compound  symmetry  case  functional  remark  result  lab value
thortveitite-type YPS  -  +0.8% axial strain in the [001] direction  DFT (PBE)  -  cell length a 6.902 Å; unit-cell parameter b 9.034 Å; lattice constant c 4.820 Å; D$_{calc}$ 3.909 g/cm^3; ⟨d$_{NN}$⟩ 1.757 Å; minimum distance from O to its nearest neighbors 1.641 Å  Y2Si2O7 (C2/m): a = 6.9, b = 8.98, c = 4.72 Å (on the paper's own axes); unstrained Y2Si2O7 (keiviite, monoclinic, thortveitite group, C2/m): density = 4.05 g/cm³
NbCSi  Fdd2  pressure: 1.5 GPa  PET-OMAD-S (machine-learned potential)  -  mean atomic volume 11.6 A^3/atom  -
rock-salt CdTe  Fm-3m  -  r2SCAN meta-GGA  -  mean atomic volume 28.2 A^3/atom  CdTe (F-43m): volume = 34.01 Å³/atom (diffraction)
Ca3Hf3Al2C2  P-4m2  +1% uniaxial strain along [110]  revTPSS  -  average DOS within approximately ±0.2 eV of the Fermi level 0.337 states/eV per atom  -
CrWMoC$_2$  R3m  -  PET-OMat-S (machine-learned potential)  -  E$_{form}$ 0.03 eV atom⁻¹  -
In2NAs  P3m1  on the lattice of In2NP  CHGNet 0.3.0 (machine-learned potential)  without LO-TO splitting  maximum zone-center phonon frequency (no LO-TO splitting) 336 1/cm  -
MoCu$_3$  P-6m2  -  DFT (PBE)  -  average DOS within approximately ±0.2 eV of the Fermi level 0.658 states/eV per atom; Fermi velocity averaged over the Fermi surface 5.046 10⁵ m/s  -
Mg2CuO3  Immm  -  rSCAN  -  average DOS within approximately ±0.2 eV of the Fermi level 0.108 states/eV per atom  -
NaCu3S2  C2/m  -  DFT (PBEsol)  -  D$_{calc}$ 4.837 g/cm^3; ⟨d$_{NN}$⟩ 2.347 Å; cell length a 14.32 Å; unit-cell parameter b 3.779 Å; interaxial angle β in the conventional cell 118.6 °; avg. NN distance at the Na site (17 neighbors) 3.322 Å  -
CGSe  Pmn2$_1$  -  DFT (PBE)  -  mean atomic volume 23.7 A^3/atom  CuGaSe2 (I-42d): volume = 21.76 Å³/atom (293 K, diffraction)
ilmenite CdSnO3  R-3  +3% biaxial strain in the (10-10) plane  DFT (PBEsol)  -  strain-induced change in total energy 13.50 meV per atom; average in-plane stress (tensile positive) 5.532 GPa  -
ScGaN$_2$  P3m1  -  WC  -  calculated electronic band gap 1.98 eV  -
CSi$_4$  Imma  -  r2SCAN meta-GGA  -  average DOS within approximately ±0.2 eV of the Fermi level 0.067 states/eV per atom  -
Ti$_3$Si  P4$_2$/n  -  r2SCAN+SOC  -  average DOS within approximately ±0.4 eV of the Fermi level 1.049 states/eV per atom  -
Sc2GaN3  I4/mmm  -3.6% uniaxial strain along [001]  HSE06 hybrid DFT  -  calculated direct gap E$_g$,dir 1.514 eV  -
simple cubic elemental tin  -  -  DFT-LDA  -  K$_0$ 57 GPa  Sn (beta-Sn, body-centred tetragonal, I41/amd): bulk modulus = 54.7 GPa (300 K, room-temperature compression)
TiMoC  P3m1  +2.4% (10-10) biaxial strain  revPBE  doubtful: the cells may differ in a second way, such as a distortion that only some of them made, so their differences needn't come from the stated change  average DOS within approximately ±0.2 eV of the Fermi level 0.493 states/eV per atom; Fermi velocity averaged over the Fermi surface 2.745 10⁵ m/s  -
Sb$_2$POBr  P4/nmm  -  DFT (PBEsol)  -  average DOS within approximately ±0.2 eV of the Fermi level 0.180 states/eV per atom  -
Al$_2$SnWO$_8$  Cm  -  PET-MAD-S 1.6 (machine-learned potential)  without LO-TO splitting  maximum zone-center phonon frequency (no LO-TO splitting) 1007 1/cm  -
Sn$_3$SSe$_5$  P3m1  -  HSEsol  -  calculated electronic band gap 1.05 eV  Sn3SSe5 (alloy, P-3m1): optical gap = 1.41 eV (300 K, piezoreflectance)
V$_3$Sb$_2$  R-3m  +2% biaxial (0001) strain at constant perpendicular cell length  r2SCAN meta-GGA  -  ⟨d$_{NN}$⟩ 2.663 Å; minimum distance from V to its nearest neighbors 2.585 Å; maximum distance from V to its first-shell neighbors 3.016 Å  -
Hf$_2$SnGeO$_8$  Cmmm  -  DFT (PBEsol)  -  directionally averaged hole effective mass (harmonic mean) 1.721 m₀  -
TlYS$_2$  R-3m  -  GW (G0W0 from PBEsol)  -  calculated direct gap E$_g$,dir 3.351 eV  -
Li$_2$NbPO$_6$  R3  -  MACE-MPA-0 (machine-learned potential)  -  mean atomic volume 10.1 A^3/atom  -
Mg$_2$GeSiO$_6$  R3  +0.5% (0001) biaxial strain  MACE-MPA-0 (machine-learned potential)  -  mean atomic volume 9.6 A^3/atom  -
Mo$_4$FeCoB$_4$  P4/m  +1% (110) biaxial strain  PW91  -  average DOS within approximately ±0.2 eV of the Fermi level 0.563 states/eV per atom; DOS spin polarization near E$_F$ -18.69 %; maximum local spin moment 1.853 μ_B  -
Ag$_2$PdO$_2$  Immm  +3.6% (001) biaxial strain  DFT (PBE)  -  strain-induced change in total energy 17.27 meV per atom; average in-plane stress (tensile positive) 5.339 GPa  -
PbHgS2  R3m  -  PBE+D3(BJ)  doubtful  relative permittivity ε$_r$ (electronic contribution, averaged over directions) 17.70; orientationally averaged refractive index in the long-wavelength limit 4.207  -
Ga$_3$PAs$_2$  Cm  +2% uniaxial deformation along [010], cell otherwise fixed  DFT (PBE)  -  strain-induced change in total energy 3.583 meV per atom; uniaxial stress σ (positive in tension) 2.474 GPa  -
TaNbN2  P-3m1  -  SevenNet-0 (machine-learned potential)  -  K$_0$ 239 GPa  -
Pt$_4$GeSi$_3$  R3m  -  PET-OMat-S (machine-learned potential)  -  E$_{form}$ -0.47 eV atom⁻¹  -
KGaSnO$_4$  P6$_3$  -  HSE06@PBE  -  calculated electronic band gap 4.02 eV  -